Simulation summary

Q: What does r2SCAN+rVV10, against HSE06's band edges give for Pt on Ag's site in Ag2CdSnSeS3 (Cm)?
A: The donor level below the CBM is 0.54 eV, the acceptor charge transition level referenced to the VBM is 1.07 eV, the distance of the deepest charge transition level from the closer band edge is 0.54 eV, the defect-related photoluminescence (PL) peak energy is 0.36 eV and the classical capture barrier is 0.15 eV.

Q: What does r2SCAN give for tetragonal CaTiO3 (I4/mcm)?
A: The formation energy is -3.43 eV per atom.
Experiment gives CaTiO3 (perovskite, orthorhombic, Pnma) a formation enthalpy of -1661 kJ/mol (298 K).

Task: estimate the revTPSS result for interstitial N in Ta3W (Immm).
Answer: binding energy of a single interstitial N atom 2.10 eV, ΔV on adding one N atom 6.7 Å3 and change in total magnetization of the cell upon insertion of one N atom 0.00 Bohr magnetons

Task: estimate the the study of adsorption in BEEF-vdW (on RPBE's structures) result for orthorhombic Zr3BeO (010) (No. 63).
Answer: BEEF-vdW error estimate for E_ads(H) 0.08 eV

Q: What does G₀W₀@r2SCAN give for zinc-blende BP (F-43m)?
A: The calculated Eg^QP (G₀W₀) is 2.15 eV.
As measured, it has a band gap of 2.0 eV (298 K).

Task: estimate the r2SCAN result for tetragonal Hf4VN4 (No. 87).
Answer: magnetic moment per atom 0.14 μB/atom

Q: What does r2SCAN give for the (10-10) surface of HfReSi (P-62m)?
A: The work function Φ is 4.24 eV.

Q: What does r2SCAN give for rhombohedral Hf4NbN5 (No. 166)?
A: The bulk modulus is 276 GPa.

Task: estimate the r2SCAN+U result for V_O^{0} in tetragonal ZnMnSnO4 (No. 91) (oxygen-rich environment).
Answer: defect formation energy 4.32 eV

Q: What does r2SCAN give for monoclinic Ca2FeN2 (No. 12)?
A: The calculated direct gap Eg^dir is 0.91 eV.

Q: What does r2SCAN give for trigonal MnCo3Ge2 (No. 164)?
A: The formation energy is -0.19 eV per atom.

Task: estimate the r2SCAN result for NaNb2O4(AsO4) (P21/c).
Answer: bulk modulus 72 GPa

Task: estimate the r2SCAN+rVV10 result for tetragonal FeCo8 (No. 139).
Answer: maximum on-site magnetic moment 2.93 Bohr magnetons, saturation magnetic polarisation Js 2.08 T, magnitude of the spin polarisation P at the Fermi energy 59 % and energy gain of the FM state over the most stable alternative spin configuration 175 meV per magnetic atom

Q: What does r2SCAN give for Ta3N5 (Cmcm)?
A: The volume is 12.8 Å^3/atom.
Experiment gives it a volume of 12.82 Å³/atom (diffraction).

Q: What does r2SCAN+rVV10 give for triclinic Hf3ZrO8 (No. 1)?
A: The bulk modulus is 225 GPa.

Q: What does r2SCAN give for Al4Ti12N7 (P63mc) (no spin)?
A: The volume is 12.4 Å^3/atom.

Task: estimate the r2SCAN result for Zr5Si4 (P41212).
Answer: shear modulus μ 89 GPa and E-modulus 220 GPa

Q: What does G₀W₀@r2SCAN (with r2SCAN's spin-orbit coupling added) give for monoclinic Zn3Se2S (No. 9)?
A: The calculated direct bandgap Eg,dir (G0W0 with SOC) is 2.86 eV and the calculated ΔEg (direct minus fundamental, SOC-corrected G0W0) is 0.00 eV.

Q: What does r2SCAN give for orthorhombic LaPdCd2 (No. 63)?
A: The bulk modulus is 75 GPa.

Q: What does the study of a defect in HSE06 (in r2SCAN+rVV10's lattice) give for Sb_Cd in cubic MgCd7Te8 (No. 216)?
A: The HSE06 donor charge transition level below the conduction band minimum is 0.34 eV and the deepest defect transition level measured from the nearer of the VBM and CBM (HSE06) is 0.34 eV.

Q: What does HSE06 give for monoclinic ZrSi2O6 (No. 15)?
A: The calculated direct gap Eg^dir is 6.88 eV and the calculated Eg^SOC is 6.79 eV.

Task: estimate the r2SCAN result for cubic double perovskite Ba2YbTaO6.
Answer: ρ_calc 8.12 g cm⁻³, energy above the convex hull of competing phases -91 meV/atom and cohesive energy Ec 6.49 eV per atom

Task: estimate the r2SCAN result for hexagonal Mg14GaAl (No. 187).
Answer: ρ_calc 2.11 g cm⁻³, energy above the convex hull of competing phases 29 meV/atom, cohesive energy Ec 1.90 eV per atom and density of states at the Fermi level 0.37 per eV per atom

Q: What does r2SCAN+D4 give for monoclinic niobium triselenide (No. 11)?
A: The volume is 22.0 Å^3/atom.
Experiment gives it a volume of 21.24 Å³/atom (diffraction).

Task: estimate the derived from HSE06, and from the study of doping limits (r2SCAN+rVV10, against HSE06's band edges) result for chalcopyrite zinc tin phosphide.
Answer: energy difference between the n-type and p-type doping limits 1.47 eV

Task: estimate the r2SCAN result for H_i in monoclinic Ba6La2Fe4O15 (No. 9).
Answer: binding energy of a single interstitial H atom -0.66 eV, ΔV on adding one H atom 3.2 Å3 and change in total magnetization of the cell upon insertion of one H atom -1 Bohr magnetons

Q: What does r2SCAN give for theta-CuGa2?
A: The volume is 15.2 Å^3/atom.
In experiments on it, the volume is 15.59 Å³/atom (diffraction).

Q: What does r2SCAN give for the (112) surface of Pd5InP (P4/mmm)?
A: The surface formation energy is 1.37 J m⁻².

Task: estimate the r2SCAN+rVV10 result for Ba7Bi4O (C2/m).
Answer: formation energy -1.39 eV per atom

Task: estimate the r2SCAN result for monoclinic Sc4SnO (100) (No. 15).
Answer: work function Φ 4.20 eV

Q: What does r2SCAN give for monoclinic HfTiC (No. 12)?
A: The shear modulus μ is 66 GPa and the E-modulus is 171 GPa.

Q: What does r2SCAN give for the (103) surface of AcSi2 (I41/amd)?
A: The surface formation energy is 0.76 J m⁻².